Simulation summary

When orthorhombic gadolinium orthoaluminate is calculated with DFT-r2SCAN, the proportion of the positive part of the thermal expansion coefficient α at 300 K cancelled by phonons with Grüneisen parameter γ < 0, from the r2SCAN functional is 0.00 % and the mean linear thermal expansion coefficient at 300 K within the full quasi-harmonic approximation (r2SCAN) is 7.0 ppm/°C.

We ran r2SCAN+U on BaCu6O4 [P21/c] and found that its computed SOC-corrected band gap is 1.58 eV.

When Ni3B [R-3c] is calculated with DFT-PBEsol, the computed bandgap energy is 0.00 eV. As measured, Ni3B (Pnma) has a band gap of 0 eV (a metal, no gap).

We ran DFT-r2SCAN on Ba6IrAu [Fdd2] and found that its crystallographic density Dx is 4.80 g/cm³, its ΔE vs. competing phases is -12 meV per atom, its cohesive energy is 3.21 eV per atom and its DOS at the Fermi level is 0.65 per eV per atom.

We ran DFT-r2SCAN on UCoC2 [P4/nmm] and found that its enthalpy of formation is -0.17 eV per atom.

When arsenious sulfide [R3c] (temperature: 600, bands: hse06, doping: 21) is calculated with Boltzmann transport with scattering in proportion to the density of states (r2SCAN's bands fitted to HSE06's, with spin-orbit coupling), the Seebeck coefficient α with DOS-proportional scattering at an n-type doping level of 10²¹ cm⁻³ and 600 K is -114 uV/K.

We ran DFT-r2SCAN on Li6LaAs3 [R-3m] (temperature: 300) and found that its lattice thermal conductivity along [001] at 300 K obtained by solving the BTE with r2SCAN force constants is 1.84 W/(m K).

We ran Boltzmann equation in r2SCAN on TiGe3O8 [Cmmm] (temperature: 300) and found that its direction-averaged lattice contribution to the thermal conductivity at 300 K from Boltzmann transport theory at the r2SCAN level is 23.63 W/(m K), its lowest directional κL at 300 K (r2SCAN) is 20.7 W/(m K), its ratio of maximum to minimum directional lattice thermal conductivity at 300 K from the Boltzmann transport equation with the r2SCAN functional is 1.41, its average frequency-normalised phonon linewidth at 300 K (Boltzmann transport, r2SCAN) is 1.41 % and its coherence fraction κC/(κP + κC) at 300 K from r2SCAN BTE calculations is 2.67 %.

When Ag2InAlO4 [P-3m1] is calculated with strained cells' levels (r2SCAN, without spin-orbit coupling), the valence-band deformation potential is 3.4 eV.

We ran HSEsol on BeGa4Se7 [P1] and found that its magnetization M is 0.00 μB per atom.

We ran HSE06+D3 on tellurium(IV) oxide [P-421m] and found that its computed smallest direct gap is 4.91 eV, its crystallographic density Dx is 5.32 g/cm³ and its ΔE vs. competing phases is 25 meV per atom. In the lab, TeO2 (alpha-TeO2 (paratellurite), P41212) shows a smallest direct gap of 3.79 eV (powder, diffuse reflectance spectroscopy). In the lab, TeO2 (paratellurite, P41212) shows a density of 5.9 g/cm³ (single crystal, 293 K).

When Al32O47 [P2] is calculated with DFT-r2SCAN, the average volume per atom is 8.6 Å³ per atom.